When VTaGe4 (space group Pmc21) (+1% uniaxial strain along [001]) is calculated with DFT (r2SCAN), the volume per atom is 16.1 Å³/atom.
When orthorhombic zinc germanium nitride (space group Pna2$_{1}$, no. 33) (ε$_{biax}$ = +1% in the (001) plane) is calculated with PET-MAD-S 1.6 (machine-learned potential), the volume per atom is 11.5 Å³/atom. Experimentally, unstrained ZnGeN2 (Pna21) has a volume of 11.40 Å³/atom (diffraction).
We ran DFT (PBE) on GaAlP$_{2}$ (space group R3m, no. 160) (+3% uniaxial deformation along [1$\bar{1}$00]) and found that its volume per atom is 21.2 Å³/atom.
When ZrTi$_{3}$O$_{8}$ (space group P2, no. 3) (+0.8% uniaxial deformation along [001]) is calculated with MACE-MPA-0 (machine-learned potential), the volume per atom is 11.2 Å³/atom.
When LiRhGa2 (space group Fm-3m) is calculated with PET-OMAD-S (machine-learned potential), the volume per atom is 13.4 Å³/atom. In experiments on it, the volume is 13.55 Å³/atom (diffraction).
We ran DFT (PBEsol) on CdSnO3 (space group R32) (-1.5% biaxial strain in the (0001) plane) and found that its volume per atom is 12.7 Å³/atom.
When Al$_{3}$BAs$_{4}$ (space group R3m, no. 160) is calculated with PET-OMAD-S (machine-learned potential), the volume per atom is 20.6 Å³/atom.
We ran SevenNet-l3i5+D3(BJ) (machine-learned potential) on tungsten disulfide (WS$_{2}$) (space group P6$_{3}$/mmc, no. 194) and found that its volume per atom is 17.5 Å³/atom. Measurements on it find a volume of 17.68 Å³/atom (diffraction).